With QSGW with the vertex, we obtain for vacancy-ordered double perovskite Rb$_{2}$TeBr$_{6}$ (Fm-3m, no. 225) (after r2SCAN+rVV10 structural relaxation) a theoretical bandgap of 3.4 eV. In experiments on it, the optical gap is 2.07 eV (powder, UV-visible absorption edge).
With DD-r2SCANH with spin-orbit coupling, we obtain for Tl$_{3}$PS$_{4}$ (Pnma, no. 62) (after r2SCAN+rVV10 structural relaxation) a theoretical bandgap of 2.8 eV. In experiments on it, the band gap is 2.2 eV (from P K emission and absorption edges, error 0.3 eV, X-ray emission and absorption).
Calculations on cubic Ag$_{2}$MoO$_{4}$ (geometry optimized with r2SCAN) with r2SCANh yield a theoretical bandgap of 3.3 eV. Experiment gives it an optical gap of 3.38 eV (the highest of five samples, the lowest being 3.30 eV, at an unstated temperature, by diffuse reflectance, on a powder).
With B3LYP, we obtain for NaB$_{15}$ (Imma, no. 74) a theoretical bandgap of 1.1 eV.
Calculations on rock-salt NiO with HSE06+D3 (remark: D3 may have made this false) yield a theoretical bandgap of 4.6 eV. Experimentally, it has a band gap of 4.3 eV (rocksalt (cubic)).
Calculations on KNb3O8 (Cmcm) with HSE06 yield a theoretical bandgap of 4.2 eV. Experimentally, it has an optical gap of 3.06 eV (solid-state synthesis, photocatalyst powder).
With r2SCAN0, we obtain for NaSmP$_{2}$S$_{6}$ (P2$_{1}$/c, no. 14) (remark: 4f levels left out) a theoretical bandgap of 4.8 eV.
Calculations on HgCdSBr (Cmmm) with PBE0 yield a theoretical bandgap of 0.0 eV. Experimentally, HgCdSBr (orthorhombic) has a band gap of 2.41 eV.
Calculations on chalcopyrite ZnGeAs2 (I-42d) with BLYP yield a theoretical bandgap of 0.0 eV. In the lab, it shows a band gap of 1.15 eV (chalcopyrite, at Γ).
Calculations on SrZrO$_{3}$ (Pnma, no. 62) with revTPSS yield a theoretical bandgap of 3.8 eV.
With QSGW, we obtain for marcasite-type OsP2 (Pnnm) (on the r2SCAN structure) a theoretical bandgap of 1.4 eV. In experiments on OsP2 (Pnnm), the optical gap is 1.2 eV (ceramic, 298 K, approximate, sintered sample, diffuse reflectance).
With G₀W₀@HSE06, we obtain for Tl3TaS4 (I-43m) (on the r2SCAN+rVV10 structure) a theoretical bandgap of 3.8 eV. Experimentally, it has a band gap of 2.7 eV (optical absorption edge).
With HSE06, changed by as much as spin-orbit coupling changes the semilocal one, we obtain for InBr (Cmcm, no. 63) (after r2SCAN+rVV10 structural relaxation) a theoretical bandgap of 1.2 eV. In experiments on InBr (Cmcm), the band gap is 2.13 eV (single crystal, 2 K, wavelength-modulated absorption).
Calculations on tetragonal AgGaS$_{2}$ (geometry optimized with r2SCAN) with PBEsol-1/2 yield a theoretical bandgap of 2.4 eV. Experiment gives AgGaS2 (I-42d) a band gap of 2.7 eV (chalcopyrite, 298 K).
With CAM-B3LYP, we obtain for Gd$_{3}$Ga$_{5}$O$_{12}$ garnet (geometry optimized with r2SCAN) a theoretical bandgap of 8.3 eV. Measurements on Gd3Ga5O12 (Ia-3d) find a band gap of 5.7 eV (garnet, 298 K).
With RPBE, we obtain for Ba9SrTi10O30 (P4) a theoretical bandgap of 1.9 eV.